According to SevenNet-0 (machine-learned potential), Sn<sub>2</sub>GePb [P3m1] has a bulk modulus of 34 GPa.

At the PET-OMat-S (machine-learned potential) level, CdHgSe<sub>2</sub> [R3m] shows a lowest optical phonon at the zone centre (negative if imaginary) of 26.78 cm⁻¹.

At the PBE0@PBE level, Cd<sub>3</sub>MgZn<sub>2</sub>O<sub>6</sub> [P31m] shows a calculated band gap of 2.47 eV.

At the PBEsol level, MgLa<sub>2</sub>TiO<sub>6</sub> [P4/mmm] shows a formation energy of -3.29 eV/atom.

According to PBE, CdMnO<sub>2</sub> [R-3m] (remark: not the ground state) has a volume of 12.4 Å³/atom.

At the PBE level, Ba2SrTi3O9 [Cmmm] (-0.75% uniaxial strain along [001]) shows an energy relative to the unstrained cell of 0.602 meV/atom and a uniaxial stress, positive in tension of -1.852 GPa.

At the r2SCAN level, Pb<sub>3</sub>Sn<sub>2</sub>Se<sub>2</sub>Te<sub>3</sub> [I4mm] shows a mean electron effective mass of 0.23 m_e.

According to non-SCC DFTB+LJ (tight binding), a sheet of C (remark: without LO-TO splitting) has a highest zone-center phonon frequency of 1758 cm-1.

At the revPBE level, half-Heusler titanium cobalt antimonide (under biaxial strain of -1% in the (111) plane) (remark: doubtful) shows a mean in-plane stress, positive in tension of -2.391 GPa.

At the PBEsol level, delta3-molybdenum mononitride (-3% axial strain along [0001] at fixed cross-section) shows an energy relative to the unstrained cell of 23.25 meV/atom and a uniaxial stress, positive in tension of -25.51 GPa.

According to PBEsol, cubic pyrochlore Cd<sub>2</sub>Re<sub>2</sub>O<sub>7</sub> has a density of states within about 0.4 eV of the Fermi level of 0.593 states/eV per atom, a spin polarisation near the Fermi level of -4.43 % and a largest spin moment on one atom of 0.373 μB.

At the PBE level, Ruddlesden–Popper Sr3V2O7 [I4/mmm] shows a density of states within about 0.4 eV of the Fermi level of 0.328 states/eV per atom, a spin polarisation near the Fermi level of 52.00 % and a largest spin moment on one atom of 0.767 μB.

According to PBEsol, RuSiS<sub>4</sub> [Cmmm] has a volume of 16.8 Å³/atom.

According to r2SCAN, TiSn<sub>3</sub>S<sub>8</sub> [R-3m] has a calculated band gap of 0.87 eV.

At the EAM (force field) level, AgZr<sub>2</sub> [Cmmm] shows a volume of 21.4 Å³/atom. Experimentally, AgZr2 (I4/mmm) has a volume of 21.08 Å³/atom (diffraction).

At the PBE level, YIn<sub>2</sub>Al<sub>2</sub>N<sub>5</sub> [Cm] shows a shortest distance from Al to its first shell of neighbours of 1.897 Å and a longest distance from Al to its first shell of neighbours of 1.987 Å.

At the PBE+U level, GdBO3 [C2/c] shows a net magnetic moment of 1.40 μB/atom. When it is measured, the saturation moment per atom is 1.32 μB (powder, 2 K, magnetisation saturated in 9 T).

At the SevenNet-l3i5 (machine-learned potential) level, YSc<sub>4</sub>Al<sub>2</sub>N<sub>7</sub> [I4mm] shows a volume of 11.4 Å³/atom.

According to LDA, MnFe<sub>2</sub>Pt<sub>4</sub>Ni<sub>5</sub> [Pmm2] (under biaxial strain of +2% in the (100) plane) has a net magnetic moment of 1.14 μB/atom.

At the WC level, α-bismuth iron oxide (under biaxial strain of +3.6% in the (0001) plane) shows a hole mass (harmonic mean over directions) of 3.660 m_e and a largest spin moment on one atom of 3.601 μB. In the lab, unstrained BiFeO3 (perovskite, R3c) shows an ordered moment of 3.7 μB (for Fe, neutron diffraction).

At the r2SCAN+rVV10 level, GeZrN<sub>2</sub> [R-3m] shows a bulk modulus of 168 GPa.

At the PBEsol level, MgZnO2 [P-6m2] (+1.6% uniaxial strain along [0001], other dimensions held) shows an energy relative to the unstrained cell of 1.689 meV/atom and a uniaxial stress, positive in tension of 3.253 GPa.

At the PET-OMat-S (machine-learned potential) level, Fe<sub>3</sub>O<sub>4</sub> (triiron tetraoxide) [F-43m] shows a volume of 11.2 Å³/atom. As measured, it has a volume of 10.56 Å³/atom (diffraction).

According to LDA, Ti<sub>3</sub>NbO<sub>8</sub> [P2/m] (remark: doubtful) has a density of states within about 0.4 eV of the Fermi level of 0.331 states/eV per atom.